formula & symmetry & case & functional & magnetic moment [μB/atom] & expt. \\
\hline
C14 Laves phase NbFe2 & P63/mmc & spins ferromagnetic & DFT (PBE) & 0.74 & - \\
ZnCoO2 & No. 8 & -2% biaxial strain in the (001) plane & DFT (PBEsol) & 0.75 & - \\
CaLa2FeO6 & R-3 & - & rSCAN & 0.40 & - \\
NiAs-type chromium monotelluride & No. 194 & +2.4% biaxial strain in the (11-20) plane & DFT (PBEsol) & 1.80 & unstrained CrTe (P63/mmc): saturation moment per atom 1.25 μB \\
Ni2FeBe & No. 123 & +2.25% biaxial strain in the (001) plane, other dimensions held & DFT (PBEsol) & 0.82 & - \\
VSnTe4 & P2/m & - & DFT-LDA & 0.00 & - \\
C2/c clinoferrosilite (ferrous metasilicate) & - & - & r2SCAN meta-GGA & 0.80 & - \\
Mn2GeMoO7 & No. 8 & -2% biaxial strain in the (001) plane & DFT (PBEsol) & 0.91 & - \\
VSe & Cmcm & +1.5% shear strain between [010] and [001] & RPBE & 0.00 & - \\
CrBa2AsO6 & No. 225 & - & r2SCAN meta-GGA & 0.00 & - \\
NiCoFe2 & No. 99 & - & DFT (PBE) & 1.96 & - \\
Co9Fe & No. 38 & - & DFT (PBE) & 1.69 & - \\
AlNiFeAg & No. 216 & - & DFT (PBEsol) & 0.79 & - \\
Nb3Mo3CN5 & P3m1 & - & DFT (PBE) & 0.03 & - \\
VNiSi & F-43m & - & DFT (PBEsol) & 0.29 & - \\
SbVCl4I4 & No. 47 & - & DFT-LDA & 0.08 & - \\
NdNaO2 & No. 141 & - & DFT (PBE) & 0.75 & - \\
FeCu2SiTe4 & No. 42 & +1.6% biaxial strain in the (001) plane & mBJ & 0.00 & - \\
nickel & No. 225 & - & r2SCAN meta-GGA & 0.70 & saturation moment per atom 0.62 μB (ground state) \\
Ni5Fe3 & No. 25 & - & DFT (PBEsol) & 1.39 & - \\
PtFe3 & R-3m & - & DFT (PBEsol) & 2.07 & Fe0.75Pt0.25 (Pm-3m): saturation moment per atom 2.15 μB \\
Mn2SrAs2 & No. 164 & +1.6% biaxial strain in the (0001) plane, other dimensions held & DFT (PBE) & 0.00 & - \\
Ni5Lu & No. 191 & +2% uniaxial strain along [1-100] & r2SCAN meta-GGA & 0.32 & - \\
GaNiMn2N & No. 123 & - & vdW-DF-cx & 0.63 & - \\